Formula	Symmetry	System	Method	Remark	Result	measured
AgIn	R-3m	-	PET-OMat-S (machine-learned potential)	-	formation energy per atom 0.00 eV atom⁻¹	-
GdYBr6	-	sheet, +0.5% biaxial strain in its plane	MACE-MPA-0+D3(BJ) (machine-learned potential)	-	total energy per atom referenced to zero strain 0.148 meV per atom; average in-plane stress (tensile positive) 0.085 N/m	-
Na₂Mg₅Sn₃	I4/mmm	-	WC	-	computed band gap 0.00 eV	-
Al7P4As3	R3m	-	DFT-PBE	-	computed minimum direct band gap 2.187 eV	-
HfZrSe₄	C2/m	+1.5% biaxial strain in the (100) plane	r²SCAN+rVV10	-	computed band gap 0.70 eV	-
GeSe	-	ultrathin sheet	DFT-PBE	doubtful	CBM effective mass 0.19 m0	-
In₃GaSe₄	Pm	-2.4% uniaxial strain along [100]	PET-OMat-S+D3(BJ) (machine-learned potential)	-	total energy per atom referenced to zero strain 2.922 meV per atom; uniaxial stress (tension positive) -1.394 GPa	-
Al₅P₃As₂	R3m	-	DFT-r2SCAN	-	average volume per atom 21.4 Å³ per atom	-
W2TeO9	Cmmm	+4.5% shear strain between [100] and [001]	DFT (LDA)	doubtful	CBM effective mass 0.24 m0	-
Ta₂NbN₃	P-6m2	+0.8% uniaxial strain along [1-100]	DFT-PBE	-	mean ε_trans -0.170 %	-
Y2ScNb	Pmm2	-	DFT (LDA)	-	formation energy per atom 0.26 eV atom⁻¹	-
Au2NaClBr2	P3m1	at 1 GPa	DFT-PBE	-	volume change -3.200 %	-
BaEuNi4P4	C2/m	-1.2% biaxial strain in the (100) plane	DFT-PBEsol	-	computed band gap 0.00 eV	-
Ni₃Cu₃Sn₂	P-6m2	+3% shear strain between [11-20] and [1-100]	DFT-PBEsol	-	⟨d_NN⟩ 2.554 Å; shortest Sn nearest-neighbour distance 2.638 Å; longest center-to-vertex distance in the Sn coordination polyhedron 2.710 Å	-
RuIrNi	I4mm	-	DFT-PBEsol	-	formation energy per atom 0.06 eV atom⁻¹	-
ScYAl₂As₄	I4/mmm	-	DFT-PBEsol	-	average volume per atom 20.5 Å³ per atom	-
L12 Pt₃Ga	-	-	MACE-MPA-0 (machine-learned potential)	-	formation energy per atom -0.44 eV atom⁻¹	formation enthalpy -165 kJ/mol, or -0.428 eV/atom (powder, direct synthesis calorimetry at 1373 K)
ZnHfP₂	R3m	-	DFT-PBE	-	formation energy per atom -0.41 eV atom⁻¹	-
Ga2PAs	P3m1	+1.6% uniaxial strain along [0001]	HSE06@PBE	-	computed minimum direct band gap 1.643 eV	GaP0.5As0.5 (alloy, F-43m): smallest direct gap 2.04 eV (polycrystal, 1e+17 carriers per cm³, 300 K, electroreflectance)
Ba2ZrTiO6	Fm-3m	-2.4% uniaxial strain along [001]	DFT-PBE	-	computed band gap 2.30 eV	unstrained Ba2ZrTiO6 (alloy, Pm-3m): band gap 3.3 eV (diffuse reflectance)
W2SSe3	P3m1	-	DFT-r2SCAN	-	computed band gap 1.00 eV	-
Cd₃S₂Se	P3m1	+2% uniaxial strain along [0001]	HSE06@PBE	-	computed minimum direct band gap 1.385 eV	-
TiMo₅	P2/m	-	PET-OMAD-S (machine-learned potential)	-	formation energy per atom -0.09 eV atom⁻¹	-
LiFe₆Si₄	R-3m	-	DFT-PBE	-	net magnetization 0.00 μ_B/atom	-